DFT results

Mg2GeO4 (Imma, no. 74), (110) face / r2SCAN (remark: may be polar) / E_surf: 1.8 J m⁻²
CuP2 (P21/c) / an optimally tuned hybrid with spin-orbit coupling / theoretical band gap Eg: 1.4 eV [experiment: band gap = 1.51 eV (optical absorption edge at room temperature)]
V3CAs (Cmcm) / r2SCAN / atomic volume: 12 Å³ per atom [experiment: volume = 12.21 Å³/atom (diffraction)]
Sr4Ti3O10 (I4/mmm, no. 139), substitutional aluminum impurity at the titanium site / r2SCAN, against HSE06's band edges / donor ionisation energy (EC − ED): 2.88 eV / acceptor level position above Ev: 0.58 eV / deepest defect level measured from the nearest band edge: 0.58 eV